DFT results

C54 titanium digermanide, (010)-oriented surface, 6.4 Å film by PBEsol => average nearest-neighbor distance 2.591 angstrom, slab thickness between the outermost nuclei 5.423 angstrom, shortest nearest-neighbor distance 2.532 angstrom
HfTi4N5 [R-3m], S substituting for N (site 3 of 3), 5% S by r2SCAN+D3(BJ)-ATM => DOS within ~0.4 eV of EF 0.383 states/eV per atom
PdTeSe [P3m1], (11-20) surface, 9.9 Å film by PBE => work function φ 4.60 eV
ordered In0.5Al0.5N [P3m1], (11-20)-oriented surface, 10.0 Å film by PBEsol+D3 => ionization energy 5.26 eV
Na3HF2 [C2/m], (001)-oriented surface, 6.3 Å film by PET-MAD-S 1.6 (machine-learned potential) => surface energy 0.48 J/m2
CoNiB2 [Pmn21], (100) surface, 7.4 Å film by PET-OMat-S (machine-learned potential) => surface energy 2.70 J/m2
InGaAlAs3 [P1], In_Ga⁰ (site 2 of 2), 24-atom cell by HSE06@PBE => calculated maximum bandgap in the neighbourhood of the Fermi energy 0.920 eV, calculated ε(lowest unoccupied) − ε(highest occupied) 0.920 eV
BaNi2As2 [C2/m], (001)-oriented surface, 11.7 Å film by r2SCAN => DOS within ~0.2 eV of EF 0.608 states/eV per atom
Ba4ZrSnTi2O12 [Pmm2] by SevenNet-0 (machine-learned potential) => isotropic shear modulus μ (Hill approximation) 71.72 GPa, Hill Young's modulus EH 179.3 GPa, frequency of the highest optical mode at Γ in the computed cell 756.0 cm^-1, formation energy referenced to the Amm2 phases of Ba2SnTiO6 and Ba2ZrTiO6 -9.884 meV/atom, Hill-averaged Poisson ratio 0.250, polycrystalline longitudinal sound velocity 5.967 km s⁻¹
rutile tin dioxide, (001)-oriented surface, 6.4 Å film by revPBE+D3(BJ) => ionization energy 7.08 eV [expt.: SnO2 (P42/mnm): ionisation energy 7.9 eV (valence band maximum relative to vacuum)]
α-molybdenum ditelluride, Te_Mo⁰, 24-atom cell, Te-rich by PBE (remark: doubtful: it includes the strain energy of another functional's geometry) => energy of formation 2.74 eV
NbFeSb [F-43m], (110) surface, 10.5 Å film by SevenNet-0 (machine-learned potential) => surface energy 1.29 J/m2
Li2GaAlO4 [C2/m], (010)-oriented surface, 7.1 Å film by SevenNet-0 (machine-learned potential) => surface energy 1.60 J/m2
YScN2, slab model of the (110) surface, about 10 Å thick ({100} on the underlying cubic axes) by PBE => ionization energy 3.14 eV
hexagonal sodium antimonide [P6_3/mmc] by PBEsol => volume 28.8 Å3/atom [expt.: volume 29.48 Å³/atom (diffraction)]
TaSi4C5 [P3m1], V_C⁰ (site 1 of 5), 40-atom cell by PBE => DOS within ~0.4 eV of EF 0.178 states/eV per atom
Ga2Al3Sb5 [R3m], (11-20) surface, 4.4 Å film by PBE => ionization energy 5.00 eV
Mg2CdZnS4 [R3m], V_S⁰ (next to 3 Mg and 1 Zn), 32-atom cell by r2SCAN => average outward breathing displacement of the defect's nearest neighbours -0.228 angstrom, largest host-atom relaxation distance 0.586 angstrom
HfZrN [Pmn21] by PBEsol => elastic Debye temperature θD 407.9 K
ordered Hf0.75Ti0.25C [R-3m], B_i⁰, 32-atom cell by PBE => largest host-atom relaxation distance 0.463 angstrom
ordered Zr0.5Ti0.5O2 [Pnc2], V_Zr⁰, 24-atom cell by PBE => average outward breathing displacement of the defect's nearest neighbours 0.178 angstrom, largest host-atom relaxation distance 0.365 angstrom
CoAl6 [I4/mmm], Mn_Co, 1 in 5 by MACE-MPA-0 (machine-learned potential) => energy of substitution 0.80 eV
Si2GeSn [P3m1], (11-20) surface, 4.1 Å film, hydrogen-capped by r2SCAN => ionization energy 5.63 eV
InGaSbBi [R3m] by PBEsol => cell length a 4.587 angstrom, cell parameter along the c axis 87.81 angstrom, volumetric mass density 6.418 g/cc, average nearest-neighbor distance 2.759 angstrom, average bond length from Sb to its 4 closest atoms 2.765 angstrom
NaLiAg2In4S8 [C2] by PET-MAD-S 1.6+D3(BJ) (machine-learned potential) => heat of formation -0.89 eV atom⁻¹
MgCd4ZnTe6 [Cm], In substituting for Cd (site 4 of 4), 1 in 12 by r2SCAN (remark: doubtful: it includes the strain energy of another functional's geometry) => energy of substitution 1.01 eV
TiNbAl4 [Amm2], (010)-oriented surface, 5.9 Å film by PBEsol (remark: doubtful: it includes the strain energy of another functional's geometry) => surface energy 2.09 J/m2
wurtzite aluminum antimonide, (11-20)-oriented surface, 4.4 Å film by PBE => average nearest-neighbor distance 2.645 angstrom, slab thickness between the outermost nuclei 2.733 angstrom, shortest nearest-neighbor distance 2.645 angstrom
Y3Sc5N8 [Cmm2] by LDA => cell length a 6.475 angstrom, b 9.200 angstrom, cell parameter along the c axis 6.497 angstrom
La2YLuO6 [P3m1] by PBE => cell length a 3.794 angstrom, cell parameter along the c axis 11.94 angstrom, volumetric mass density 7.115 g/cc, average nearest-neighbor distance 2.337 angstrom, shortest nearest-neighbor distance 2.202 angstrom
VAsBr [P3m1], sheet, 1 layer by PBE+D3(BJ) => average nearest-neighbor distance 2.511 angstrom, geometric thickness (center to center of the outermost atoms) 3.199 angstrom, cell length a 3.406 angstrom
InGaBi2 [P42/nmc] by SevenNet-l3i5 (machine-learned potential) => softest optical mode frequency at q = 0 (negative if unstable) 20.56 cm^-1